Calculated properties

When BBa₃O₃P (space group P6₃/mmc, hexagonal) ((0001) biaxial strain, ε = +2%) is calculated with PBE, the average volume per atom is 24 A^3/atom. Experiment gives unstrained BBa3O3P (P63/mmc) a volume of 22.13 Å³/atom (diffraction).
When cubic perovskite BaO₃Pb is calculated with r2SCAN, the average volume per atom is 16 A^3/atom. Measurements on BaO3Pb (C2/m) find a volume of 15.47 Å³/atom (diffraction).
When ordered GaAs₀.₇₅P₀.₂₅ (space group Cm, monoclinic) ((001) biaxial strain, ε = -2%) is calculated with GFN1-xTB (tight binding), the E(ε) − E(0) is 6.434 meV atom⁻¹ and the average in-plane stress (tensile positive) is -2.263 GPa.
We ran r2SCAN on Sr₂MgPb₂O₇ (strontium magnesium lead oxide) (space group P4̄2₁m, tetragonal) and found that its formation energy is -2.0 eV/atom.
When FePSe₃ (space group R3̄, rhombohedral) ((0001) biaxial strain, ε = -1%) is calculated with PBE+D3(BJ) (remark: doubtful), the cell parameter a is 6.098 Å, the lattice parameter c is 17.37 Å, the D_calc is 5.765 g/cm³, the mean NN distance is 2.297 Å, the shortest Fe–neighbor distance in the first coordination shell is 2.377 Å and the maximum first-shell Fe–neighbour separation r_max is 2.393 Å.
We ran MACE-MPA-0 (machine-learned potential) on a sheet of MoS2 (+1.2% biaxial strain in its plane) (remark: without LO-TO splitting) and found that its highest optical phonon frequency at Γ is 437 cm⁻¹.
We ran optB88-vdW on ordered Ge₀.₅Sn₀.₅S₀.₇₅Se₀.₂₅ (space group Pm, monoclinic) and found that its theoretical VBM–CBM gap is 0.9 eV.
When ordered Zr₀.₂₅Ti₁.₇₅N (space group Amm2, orthorhombic) (-2% strain applied along the [001] axis) is calculated with PET-MAD-S 1.6 (machine-learned potential), the average volume per atom is 13 A^3/atom.